AlAgS2 in P3m1, no. 156 by PBEsol -> E_form -0.7 eV/atom
ordered Cs0.25K0.75Cl in Im-3m, no. 229 by LDA -> arithmetic mean of the Voigt and Reuss shear moduli 15.36 GPa, isotropic Young's modulus in the Voigt–Reuss–Hill (VRH) scheme 38.87 GPa, highest zone-center phonon frequency of the computed cell 182.1 cm-1, formation energy referenced to the Pm-3m phases of CsCl and KCl 36.05 meV atom⁻¹, ν_H 0.265, longitudinal acoustic velocity (polycrystalline average) 3.940 km/s
rock-salt AlN, (001) slab, 8.1 Å film by r²SCAN -> surface energy 1.6 J/m^2
GaIn4NAs4 in Imm2, no. 44 by PBEsol -> unit-cell parameter a 4.066 angstrom, lattice constant b 4.122 angstrom, unit-cell parameter c 28.67 angstrom, ρ 5.826 g/cc, mean distance to the closest neighbouring atom 2.467 angstrom, average distance between N and its 4 nearest neighbours 2.235 angstrom
ordered Si0.5Ge0.5 in P6_3mc, no. 186, neutral germanium vacancy (V_Ge) (site 1 of 2), 32-atom cell by PBEsol (remark: doubtful) -> net spin magnetic moment per cell 0.183 μ_B, largest local spin magnetic moment μ_spin 0.022 μ_B
Al2SrSi2 in P-3m1, no. 164 by PW91 (remark: doubtful: it includes the strain energy of another functional's geometry) -> E_form -0.4 eV/atom
InFe3C in Pm-3m, no. 221 by PBEsol -> total magnetic moment per atom 0.6 Bohr magnetons per atom
ordered LiTa0.5Nb0.5O3 in R3, no. 146, neutral oxygen interstitial (O_i), 40-atom cell by PBEsol -> maximum atomic displacement in the host lattice 0.784 angstrom
Sc2O3 in R-3c by r²SCAN -> elastic tensor component C44 92.86 GPa, ν_H 0.296, longitudinal acoustic velocity (polycrystalline average) 8.872 km/s, transverse wave speed c_T in a polycrystalline solid 4.773 km/s, θ_D from elastic constants 699.3 K [experiment: Sc2O3 (Ia-3): Poisson's ratio 0.288 (polycrystal, 99.8% dense, ultrasonic pulse-echo), longitudinal speed of sound 8.8 km/s (at room temperature, by ultrasonic pulse-echo, on a polycrystal), transverse speed of sound 4.8 km/s (at room temperature, by ultrasonic pulse-echo, on a polycrystal)]
ordered WS1.75Se0.25 in P3m1, no. 156, bismuth at the sulfur position (Bi_S) (site 7 of 7), 1 in 21 by r2SCAN+D3(BJ) -> energy of substitution 3.2 eV
ZnSiN2 in R3m by optB88-vdW -> orientationally averaged effective hole mass (harmonic average) 0.583 mₑ
Hf2NbCN2 in P3m1, Zr substituting for Hf (next to 6 N), 1 in 8 by r²SCAN -> energy of substitution 0.1 eV
TiSiC2 in P3m1, no. 156 by PW91 -> calculated minimum direct energy gap 1.378 eV
ordered MgS0.5Se0.25Te0.25 in Imma, no. 74, phosphorus at the sulfur position (P_S) (site 1 of 2), 1 in 8 by HSE06 -> calculated largest eigenvalue gap in the neighborhood of the Fermi level 1.057 eV, calculated E_gap (HOMO-LUMO) 0.000 eV
ordered Ta0.5Nb0.5N in P-6m2, no. 187, (11-20) slab, 5.8 Å film by PBE (remark: doubtful: it includes the strain energy of another functional's geometry) -> surface energy 3.0 J/m^2
hexagonal MoP, (11-20) slab, 4.8 Å film by LDA -> surface energy 2.7 J/m^2